Computed values

With PBE+D3, we obtain for trigonal tellurium [#152] (-1% uniaxial strain along [11-20]) a lowest zone-center optical phonon frequency (negative if imaginary) of 77.84 cm⁻¹.

Calculations on InAl₂P₃ [#156] (on the lattice of InAl2As3) with GGA-PBEsol yield a VRH shear modulus G of 38.24 GPa, a modulus of elasticity (Hill average) of 90.52 GPa, an elastic stiffness constant C11 of 103.4 GPa, an elastic stiffness constant C12 of 22.76 GPa and an elastic stiffness constant C13 of 16.18 GPa.

With PET-MAD-S 1.6 (machine-learned potential), we obtain for LiCdPdSn [#216] a lowest zone-center optical phonon frequency (negative if imaginary) of 119.5 cm⁻¹.

With GGA-PBE, we obtain for AuInSeTe [#156] (remark: without LO-TO splitting) a highest phonon wavenumber at q = 0 (without LO–TO splitting) of 207 cm⁻¹.

With PET-OMat-S (machine-learned potential), we obtain for Co₃Ni₂Si₁₀ [#166] an elastic stiffness constant C44 of 51.17 GPa.

Calculations on Ag3In4 [I4/mmm] (+3% biaxial strain in the (001) plane) with LDA yield a near-Fermi-level density of states (DOS, window half-width ≈ 0.2 eV) of 0.352 states/eV per atom, a strain energy of 7.489 meV/atom and an average in-plane stress (σxx + σyy)/2 (tensile > 0) of 1.960 GPa.

With rev-vdW-DF2, we obtain for Mo₃ReS₆Se₂ [#156] (+4.5% biaxial strain in the (0001) plane) (remark: doubtful) a near-Fermi-level density of states (DOS, window half-width ≈ 0.4 eV) of 0.292 states/eV per atom.

With GGA-PBE, we obtain for WCrO4 [Cmmm] (+1.5% uniaxial strain along [001]) a cell parameter a of 6.542 Å, a b of 6.769 Å, a lattice constant c of 2.923 Å, a calculated density of 7.693 g/cc, a nearest-neighbor distance averaged over all atoms of 1.959 Å and a shortest bond length from O to its first coordination sphere of 1.928 Å.

Calculations on a two-dimensional crystal of tungsten disulfide (WS₂) with HSE06@PBE yield an ionization potential (IP) of 5.88 eV.

With revPBE+D3(BJ), we obtain for SnGe₃O₈ [#65] a hole effective mass mh* harmonically averaged over directions of 1.457 m₀.

Calculations on ScV2N2Br [P-6m2] (+3% uniaxial strain along [1-100]) with PW91 yield a near-Fermi-level density of states (DOS, window half-width ≈ 0.2 eV) of 0.808 states/eV per atom, a strain energy of 8.310 meV/atom and a uniaxial stress (tension positive) of 6.605 GPa.

Calculations on LiGaGe [#186] (-1% biaxial strain in the (0001) plane) with rSCAN yield a strain energy of 1.908 meV/atom and an average in-plane stress (σxx + σyy)/2 (tensile > 0) of -1.827 GPa.

With GGA-PBEsol, we obtain for YBCO (YBa2Cu3O7) (-4.5% biaxial strain in the (010) plane) a cell parameter a of 3.617 Å, a b of 4.024 Å, a lattice constant c of 10.98 Å, a calculated density of 6.920 g/cc, a nearest-neighbor distance averaged over all atoms of 2.041 Å and a shortest bond length from Y to its first coordination sphere of 2.298 Å. When YBa2Cu3O7 (Pmmm) is measured, a = 3.82, b = 3.88, c = 11.662 Å (diffraction, on the paper's own axes). When unstrained YBa2Cu3O7 (Pmmm) is measured, the density is 6.383 g/cm³ (X-ray density).

With GGA-PBEsol, we obtain for CoPtNi₂Si₄ [#6] a cell volume per atom of 12.6 Å^3/atom.

With GGA-PBEsol, we obtain for RuFe6 [C2/m] (+1.5% uniaxial strain along [010]) a near-Fermi-level density of states (DOS, window half-width ≈ 0.2 eV) of 0.982 states/eV per atom, a spin polarization near the Fermi level of 26.04 %, a max. atomic spin moment ms of 2.320 μ_B, a strain energy of 1.908 meV/atom and a uniaxial stress (tension positive) of 3.684 GPa.

Calculations on Li2TaNbO6 [R3] (+2% uniaxial strain along [0001], other dimensions held) with GGA-PBEsol yield an electron effective mass m* of 1.23 m₀.